Task: estimate the rev-vdW-DF2 result for copper bismuth sulfide (CuBiS₃) [#167] (under 6 GPa pressure).
Answer: volume 19.1 Å3/atom

Task: estimate the PBEsol+D3(BJ) result for carobbiite (potassium fluoride) (+1.6% (001) biaxial strain).
Answer: volume 18.3 Å3/atom
When unstrained KF (Fm-3m) is measured, the volume is 19.11 Å³/atom (diffraction).

Task: estimate the PET-MAD-S 1.6 (machine-learned potential) result for hafnium zirconium niobium nitride (HfZrNbN₃) [#156].
Answer: volume 11.6 Å3/atom

Task: estimate the PET-OMAD-S (machine-learned potential) result for Hg₂SSe [#156].
Answer: volume 27.0 Å3/atom

Task: estimate the Tersoff (force field) result for silicon-III.
Answer: volume 18.3 Å3/atom
In experiments on it, the volume is 18.26 Å³/atom (diffraction).

Task: estimate the rigid-ion Morse (force field) result for Mg2ZnO3 [P-3m1] (+2% biaxial strain in the (0001) plane).
Answer: volume 9.6 Å3/atom

Q: What does MACE-MPA-0 (machine-learned potential) give for the Ta-Ni compound TaNi₂ [#139] (+2.25% (100) biaxial strain)?
A: The volume is 13.6 Å3/atom.
When unstrained TaNi2 (I4/mmm) is measured, the volume is 13.23 Å³/atom (diffraction).

Task: estimate the DFT (PBEsol) result for AsGa₂InN₂ [#156] (-2% (112̄0) biaxial strain).
Answer: volume 15.9 Å3/atom